DFT results

YScIn2N4 (R-3m) / DFT-PBEsol / elastic stiffness c13 98.19 GPa / elastic stiffness c33 328.1 GPa / elastic stiffness c44 76.53 GPa / VRH Poisson's ratio 0.277 / aggregate compressional wave velocity V_P 6.715 km s⁻¹ / v_t (polycrystal) 3.732 km s⁻¹
RuB2 (Pmmn), -1% uniaxial strain along [001] / DFT (r2SCAN) / cell volume per atom 8.9 A^3/atom; vs lab value: unstrained RuB2 (Pmmn): volume 8.97 Å³/atom (diffraction)
ordered Sn0.125Si0.375Ge0.5 (Pmm2), +2% biaxial strain in the (001) plane / DFT (LDA) (remark: doubtful: the gap is so narrow that the bands may be crossed or inverted) / theoretical band gap 0.12 eV
LaPd2Ga3 (P6/mmm), -1.2% biaxial strain in the (10-10) plane / DFT (r2SCAN) / density of states within about 0.2 eV of the Fermi energy 0.388 states/eV per atom / strain-induced change in total energy 3.717 meV/atom / mean in-plane stress σ_∥ (positive = tensile) -2.663 GPa
YAl3O6 (R3), -2.4% uniaxial strain along [0001] / MACE-MPA-0 (machine-learned potential) / cell volume per atom 9.7 A^3/atom
BaSrHfPbO6 (P42/mmc) / DFT-PBEsol / ΔE_f -2.56 eV atom⁻¹
simple cubic Sb, started as R-3m / vdW-DF / theoretical band gap 0.00 eV; vs lab value: Sb (amorphous): band gap 0.1 eV
AlBNP (P-6m2) / PBE+D3(BJ) / cell volume per atom 15.0 A^3/atom
ordered Ge0.75Si0.25O2 (Imm2) / DFT-PBEsol / ΔE_f -1.89 eV atom⁻¹
TaNb3N4 (R-3m), at 7.5 GPa / DFT-PBEsol / density of states within about 0.2 eV of the Fermi energy 0.428 states/eV per atom
Pb3HfZrTiO9 (P3m1), +2% biaxial strain in the (0001) plane / DFT-PBEsol / electron band mass 0.51 mₑ
EuSrTi2O6 (P4/mmm) / DFT-PBEsol / ΔE_f -3.30 eV atom⁻¹